| compound | symmetry | case | method | remark | result | experiment |
|---|---|---|---|---|---|---|
| Sc2BGe2 | I4/mmm, #139 | - | GGA-PBEsol | - | atomic volume 18 A^3/atom | - |
| Hf2TaC3 | P-3m1, #164 | - | GGA-PBEsol | doubtful; without LO-TO splitting | highest optical phonon frequency at Γ 662 cm⁻¹ | - |
| BN | F-43m | +3% uniaxial strain along [110] | HSE06@PBE | - | computed E_gap 5.4 eV | unstrained BN (cubic, F-43m): band gap = 6.1 eV (single crystal, indirect, absorption onset, reflectance and transmittance) |
| GaBP2 | R3m, #160 | - | PET-OMAD-S (machine-learned potential) | - | C44 60.01 GPa; νH 0.248; empirical Vickers hardness estimate 9.950 GPa; aggregate compressional wave velocity VP 7.191 km s⁻¹; polycrystalline shear wave velocity 4.162 km s⁻¹; Debye temperature from elastic wave velocities 551.0 K | - |
| zinc-blende BeS | F-43m | at 6 GPa | PBEsol on HSE06 bands + SOC | - | one-third of the trace of the electron mobility tensor at room temperature 784.0 cm²/(V s); isotropically averaged hole mobility (T = 300 K) 210.7 cm²/(V s) | - |
| epsilon-Ti2N | P4_2/mnm, #136 | - | GGA-PBEsol | - | mean density of states in a window of roughly ±0.2 eV centred on EF 0.480 states/eV per atom; shear modulus (VRH average) 126.2 GPa; VRH-averaged elastic modulus E 317.5 GPa; C11 321.6 GPa; C12 207.1 GPa; C13 113.0 GPa | - |
| MgCd2Te3 | P3m1 | - | PET-OMAD-S (machine-learned potential) | - | C44 9.97 GPa; νH 0.361; aggregate compressional wave velocity VP 3.245 km s⁻¹; polycrystalline shear wave velocity 1.515 km s⁻¹; Debye temperature from elastic wave velocities 156.9 K | - |
| α-GeTe | R3m, #160 | - | r²SCAN | - | orientationally averaged effective hole mass (harmonic average) 0.191 m₀ | hole mass = 0.3 m_e (2e+20 carriers per cm³, density-of-states) |
| rock salt TiC | - | - | GGA-PBEsol | - | mean density of states in a window of roughly ±0.2 eV centred on EF 0.149 states/eV per atom; shear modulus (VRH average) 189.2 GPa; VRH-averaged elastic modulus E 459.6 GPa; C11 559.0 GPa; C12 123.1 GPa; C44 172.2 GPa | shear modulus = 186 GPa (single crystal, 298 K), Young's modulus = 450 GPa (refractory fibre), C11 = 513 GPa (halite, single crystal), C12 = 113 GPa (cubic, single crystal, 298 K), C44 = 175 GPa (cubic, single crystal, 298 K) |
| GaAs | - | biaxially strained by -3% in the (111) plane | GGA-PBEsol | doubtful | lattice strain Δd/d0 of the (111) planes 1.434 % | - |
| ordered Hf0.75Ti0.25C | Pm-3m, #221 | - | GGA-PBEsol | - | mean density of states in a window of roughly ±0.4 eV centred on EF 0.157 states/eV per atom; shear modulus (VRH average) 186.7 GPa; VRH-averaged elastic modulus E 450.0 GPa; frequency of the highest optical mode at Γ in the computed cell 604.9 cm⁻¹; E_mix (ref. TiC and HfC, both Fm-3m) 46.44 meV/atom; νH 0.205 | - |
| fcc Ca | Fm-3m | - | PET-OMAD-S (machine-learned potential) | - | aggregate compressional wave velocity VP 4.186 km s⁻¹; polycrystalline shear wave velocity 2.250 km s⁻¹; Debye temperature from elastic wave velocities 217.8 K | longitudinal speed of sound = 4.39 km/s, transverse speed of sound = 2.49 km/s, Debye temperature = 230 K (compiled low-temperature limit) |
| MgGeN2 | R-3m, #166 | -0.8% [0001] uniaxial strain | GGA-PBEsol | - | computed minimum direct energy gap 2.873 eV | MgGeN2 (Pna21): band gap = 4.28 eV (film, optical transmittance) |
| Al2PN | P-4m2, #115 | - | PET-OMAD-S (machine-learned potential) | - | atomic volume 15 A^3/atom | - |
| cubic ReO3 | - | at 10 gigapascals | GGA-PBEsol | - | average vF 9.058 10⁵ m/s; unscreened plasma energy averaged over polarisation directions 5.985 eV; direction-averaged ρλ 12.73 10⁻¹⁶ Ω m² | ReO3 (Pm-3m): plasma energy = 5.5 eV (by Drude analysis of optical data, on a bulk sample) |
| TiMoN2 | Imm2, #44 | biaxially strained by -1.6% in the (001) plane | r²SCAN | - | energy difference ΔE with respect to the unstrained lattice 13.79 meV/atom; direction-averaged in-plane stress σip (positive for tension) -14.11 GPa | - |
| bcc Bi | - | - | GGA-PBEsol | - | density 11.50 g/cm^3; nearest-neighbor distance averaged over all atoms 3.397 Å; a 3.922 Å; shortest interatomic distance involving Bi 3.397 Å | Bi (R-3m): density = 9.78 g/cm³ |
| TaNb2CN2 | P-6m2, #187 | - | GGA-PBEsol | - | lowest q = 0 optical phonon frequency ν_opt (minus sign if imaginary) 134.1 cm⁻¹; phonon resistivity ρph perpendicular to c at room temperature 12.80 micro-ohm cm; ρph(300 K) along c 79.25 micro-ohm cm; EPC constant λ 0.282; electron MFP at room temperature 8.116 nm | - |
| InAs | - | at 4.5 gigapascals | HSE | - | computed minimum direct energy gap 0.625 eV | InAs (F-43m) at ambient pressure: band gap = 0.36 eV |
| half-Heusler MgPtSb | - | - | GGA-PBEsol | - | C44 40.60 GPa; νH 0.337; aggregate compressional wave velocity VP 4.077 km s⁻¹; polycrystalline shear wave velocity 2.024 km s⁻¹; Debye temperature from elastic wave velocities 246.8 K | - |
| Ga2S3 | R-3c, #167 | - | PET-OMAD-S (machine-learned potential) | - | C44 18.14 GPa; νH 0.356; aggregate compressional wave velocity VP 5.449 km s⁻¹; polycrystalline shear wave velocity 2.574 km s⁻¹; Debye temperature from elastic wave velocities 329.0 K | - |
| GaSb | - | biaxially strained by -2.4% in the (001) plane | AM05 | doubtful: the gap is so narrow that the bands may be crossed or inverted | computed E_gap 0.1 eV | unstrained GaSb (zincblende, F-43m): band gap = 0.73 eV (300 K) |
| Zn2SSe | P3m1 | - | PBEsol on HSE06 bands + SOC | - | basal-plane hole mobility at room temperature 100.8 cm²/(V s); μh,c (300 K) 27.30 cm²/(V s); mean in-plane hole mobility at room temperature (plane of strain) 100.8 cm²/(V s); out-of-plane hole mobility at room temperature (normal to the strain plane) 27.30 cm²/(V s) | - |
| thiogallate-type CdAl2S4 | - | - | PET-OMat-S (machine-learned potential) | - | E_form -1.0 eV/atom | - |